Calculated properties

[r2SCAN+D3(BJ)] Sn3S5Se in P3m1: formation energy per atom = -0.26 eV per atom
[HSE12] Ba2SnO4 in Pbam: effective mass of electrons = 0.40 mₑ
[GGA-PBEsol] CoSi (cobalt monosilicide) in Pnma, ε_[010] = +1%, uniaxial (remark: without LO-TO splitting): maximum zone-center phonon frequency (no LO-TO splitting) = 463 cm^-1; vs expt.: unstrained CoSi (B20 cubic, P213): highest zone-centre phonon 423.4 cm⁻¹ (single crystal, 40 K, inelastic neutron scattering)
[GGA-PBEsol] BeCd4S5 in I-4m2: formation energy per atom = -0.68 eV per atom